hexagonal CaNaAt3 (P63/mmc, No. 194), external pressure of 3 GPa by r2SCAN+D3(BJ)-ATM => average volume per atom 39.9 Å3/atom
orthorhombic Ga2ZnO4 (Imma, No. 74) by MACE-MPA-0 (machine-learned potential) => average volume per atom 10.7 Å3/atom
tetragonal Mn2Zr (I4/mmm, No. 139) by GGA-PBEsol => average volume per atom 13.9 Å3/atom
orthorhombic SnCa2O4 (Pbam, No. 55) by r²SCAN => average volume per atom 13.0 Å3/atom; vs lab value: volume 13.02 Å³/atom (diffraction)